Computed values

moncheite (platinum ditelluride)
functional: r²SCAN+D4, from the Fermi surface
mean plasma frequency: 3.98 eV
expt.: plasma energy 3.43 eV (in the basal plane, 10 K, Drude-Lorentz fit to infrared conductivity)

Ti3Co4Zn (R-3m)
functional: r²SCAN, from the Fermi surface
mean plasma frequency: 3.27 eV